- InGaSeTe (space group R3m), sheet, 2 layers: r2SCAN+rVV10 effective mass of electrons 0.14 m_e
- B2Te5 (space group I4/m, #87), neutral B-site vacancy, supercell size: 28 atoms, chemical potential limit: Te-rich: SCAN (remark: doubtful: it includes the strain energy of another functional's geometry) formation enthalpy 1.4 eV
- ZrHf3Se8 (space group P2/m, #10), two-dimensional crystal, 1-layer: PBE+D3(BJ) E_form -1.2 eV/atom
- AlHf3N (space group Cmcm, #63): PBEsol lattice parameter along the a axis 3.281 Å, cell length b 11.28 Å, c lattice constant 8.812 Å
- CaCdAsCl(11-20) (space group P-6m2, #187), film 9.3 angstroms in thickness: PET-MAD-S 1.6 (machine-learned potential) E_surf 0.2 J/m2
- fluorite-type CoSi2, neutral Si-site vacancy, cell size N_atoms = 24: PW91 electronic density of states near the Fermi level (within about 0.4 eV) 0.458 states/eV per atom
- InAlLi2Te4 (space group I-4, #82): WC (remark: doubtful: it includes the strain energy of another functional's geometry) energy of mixing ΔE_mix (reference states: LiInTe2 and LiAlTe2, both in space group I-42d) -0.878 meV atom⁻¹
- ZnMg5O6 (space group P-4m2, #115): PBE average volume per atom 15 Å³/atom
- alpha-PbO2-type SnO2(100), film 4.8 angstroms in thickness: PBE IP 7.9 eV; vs experiment: SnO2 (rutile, P42/mnm): ionisation energy = 8.5 eV
- Al2CuS4, Ge atom occupying an Al lattice site (4-fold site) in a sheet, 1 out of 8: AM05 (remark: doubtful: it includes the strain energy of another functional's geometry) substitution energy 1.8 eV
- MoTaSe4 (space group Pmmn, #59), two-dimensional crystal, 2-layer: PBE+D3(BJ) work function Φ 5.4 eV
- TiNbW2Al12 (space group I4/mmm), neutral Al vacancy (next to 8 Al, 1 Nb, 1 Ti and 2 W), 32-atom cell, from the pure elements: r2SCAN formation enthalpy 1.9 eV